monoclinic Sr3In2As4 (C2/m, No. 12); DFT-PBEsol; mean atomic volume 29.4 Å³ per atom
monoclinic B5P2AsSb2 (C2, No. 5); PET-OMat-S (machine-learned potential); mean atomic volume 14.5 Å³ per atom
TaNbWAg3 (Pm); PET-OMat-S (machine-learned potential); mean atomic volume 17.3 Å³ per atom
fluorite-type SrCl2 (Fm-3m, No. 225), +1.2% biaxial strain in the (111) plane; DFT-r2SCAN; mean atomic volume 28.8 Å³ per atom; vs experiment: unstrained SrCl2 (Fm-3m): volume 28.23 Å³/atom (diffraction)
monoclinic K4Pd2SO5 (Cm, No. 8); optPBE-vdW; mean atomic volume 16.1 Å³ per atom
Zr5Al (Cmmm); r²SCAN-L; mean atomic volume 21.8 Å³ per atom
CuIn2AsSe2 (I-4m2), +3% biaxial strain in the (001) plane; DFT-HSE06; mean atomic volume 26.6 Å³ per atom
rhombohedral TiSnPtS6 (R3, No. 146), at 8 GPa; HSE06+D3(BJ); mean atomic volume 17.2 Å³ per atom
half-Heusler ScPdSb (F-43m, No. 216), +1.5% biaxial strain in the (001) plane; vdW-DF-C09; mean atomic volume 21.3 Å³ per atom
tetragonal MnRh2Al3 (P4/mmm, No. 123), -1.5% biaxial strain in the (001) plane; DFT-PBEsol; mean atomic volume 12.7 Å³ per atom
hexagonal TiAlB4 (P6/mmm, No. 191), 2 + 2 superlattice; DFT-r2SCAN; mean atomic volume 8.5 Å³ per atom
trigonal CsRbCd2As2 (P-3m1, No. 164); PET-OMat-S+D3(BJ) (machine-learned potential); mean atomic volume 33.3 Å³ per atom
VMo3Cu4Al4 (I4mm); DFT-r2SCAN; mean atomic volume 13.9 Å³ per atom
tetragonal Ba2SeH2 (I4/mmm, No. 139), -0.5% biaxial strain in the (100) plane; r²SCAN+D3(BJ); mean atomic volume 23.7 Å³ per atom
Hf2V3Pt (R-3m), -1.5% uniaxial strain along [0001]; PET-OMAD-S (machine-learned potential); mean atomic volume 15.8 Å³ per atom
trigonal Mg2CdO3 (P-3m1, No. 164), +1.6% biaxial strain in the (10-10) plane; DFT-r2SCAN; mean atomic volume 10.8 Å³ per atom
orthorhombic Ga2SeTe2 (Imm2, No. 44), +3% biaxial strain in the (001) plane; DFT-PBEsol; mean atomic volume 29.7 Å³ per atom
cubic Mg3GeN (Pm-3m, No. 221); DFT-HSE06; mean atomic volume 15.3 Å³ per atom
monoclinic Ag4Al (C2/m, No. 12); DFT-r2SCAN; mean atomic volume 16.8 Å³ per atom
Sc2Ti2BiSb (I4mm); DFT-r2SCAN; mean atomic volume 21.5 Å³ per atom
cubic TaRhCo4 (F-43m, No. 216); DFT-r2SCAN; mean atomic volume 12.3 Å³ per atom
HfPtGe (Pnma); rev-vdW-DF2; mean atomic volume 17.0 Å³ per atom
cubic ZrCu4Al (F-43m, No. 216); DFT-PBEsol; mean atomic volume 13.6 Å³ per atom
triclinic CsPOBrCl3 (P1, No. 1); DFT-PBEsol; mean atomic volume 29.2 Å³ per atom